Computed values

| Crystal | Space group | System | Functional | Remark | Result | lab value |
|---|---|---|---|---|---|---|
| Sr2OI2 | Ibam | -1% biaxial strain in the (100) plane | r2SCAN+D4 | without LO-TO splitting | highest zone-center phonon 460 cm⁻¹ | - |
| Zn2Pt2Si | No. 164 | constrained to the Pt2Zn2Ge lattice | DFT (PBEsol) | - | resistivity times mean free path, ρλ (along c) 15.04 10⁻¹⁶ Ω m² | - |
| Nb2GaC MAX phase | P63/mmc | -0.75% biaxial strain in the (0001) plane | DFT (LDA) | - | theoretical band gap 0.00 eV | - |
| AlGaInYP4 | No. 6 | - | PET-OMAD-S (machine-learned potential) | doubtful: the cell is unstable against strain in DFT | shear modulus (Hill average) 12.01 GPa; Young's modulus (Hill average) 34.05 GPa; Poisson's ratio (Hill average) 0.417; longitudinal speed of sound in a polycrystal 4.787 km/s; transverse speed of sound in a polycrystal 1.803 km/s; elastic Debye temperature 211.6 K | - |
| SnHf2S3Se3 | No. 156 | - | DFT (LDA) | doubtful: the gap is so narrow that the bands may be crossed or inverted | theoretical band gap 0.12 eV | - |
| Sc2CH2 | No. 164 | +1% biaxial (0001) strain at constant perpendicular cell length | PET-OMat-S (machine-learned potential) | without LO-TO splitting | highest zone-center phonon 1108 cm⁻¹ | - |
| ThCu2Sb2 | No. 164 | - | MS1 | doubtful: the cell isn't fully relaxed | density of states within about 0.2 eV of the Fermi level 0.187 states/eV per atom | - |
| Ag3PdNi | P2/m | at 16 GPa | hybrid DFT (HSE06) | - | magnetic moment 0.19 μB per atom | - |
| Hf2Ge | No. 140 | -2% (001) biaxial strain | HISS | - | lowest optical phonon at the zone centre (negative if imaginary) 92.16 cm⁻¹ | - |
| Cd2Pb4Se5S | No. 12 | - | HISS | doubtful: it includes the strain energy of another functional's geometry | energy of mixing from Pb2CdS3 and Pb2CdSe3 in the Immm structure 1.137 meV/atom | - |
| Al2In4NSb3As2 | No. 6 | - | HSEsol | - | energy of mixing from In4Al2NSb5 and In4Al2NAs5 in the Pm structure -0.898 meV/atom | - |
| CdSiAs2 | No. 115 | - | hybrid DFT (HSE06) | doubtful | theoretical smallest direct gap 0.295 eV | CdSiAs2 (I-42d): band gap = 1.55 eV |
| Ni4AuSn3 | P4/mmm | - | PBEsol+DMFT | - | largest lasting moment of a d shell in the paramagnet 0.040 μB; largest instantaneous moment of a d shell 0.927 μB; mass enhancement of the quasiparticles 1.223 | - |
| In2Ge2Te7 | No. 227 | - | TM | - | volume 30.7 Å³ per atom | - |
| Zn3CdTe4 | No. 115 | - | r2SCAN+D4 | - | formation energy -0.54 eV per atom | - |
| Mo4Nb3Ta | No. 47 | - | hybrid DFT (HSE06) | - | volume 16.5 Å³ per atom | - |
| SrTe2 | No. 140 | constrained to the CaTe2 lattice | DFT (r2SCAN) | - | theoretical smallest direct gap 1.696 eV | - |
| TaCu3S3Se | No. 160 | - | revPBE0 | - | theoretical band gap 3.51 eV | - |
| Mg3Zn4S5Se2 | R3m | - | r2SCAN+rVV10 | - | theoretical smallest direct gap 2.430 eV | - |
| CuWHf2 | No. 123 | - | AM05 | - | density of states within about 0.2 eV of the Fermi level 0.907 states/eV per atom; mean Fermi velocity 3.949 10⁵ m/s | - |
| NbGaPb2O6 | No. 123 | - | optB88-vdW | doubtful: it includes the strain energy of another functional's geometry | formation energy -2.09 eV per atom | - |
| MgZn3Se3Te | P3m1 | +0.5% biaxial strain in the (11-20) plane | DD-r2SCANH | - | theoretical band gap 1.91 eV | - |
| VN2S6 | R3 | +2.25% biaxial strain in the (0001) plane | r2SCAN+D3(BJ) | - | volume 17.9 Å³ per atom | - |
| Pb5C4Ge | No. 8 | - | DFT (r2SCAN) | - | density of states within about 0.2 eV of the Fermi level 0.103 states/eV per atom | - |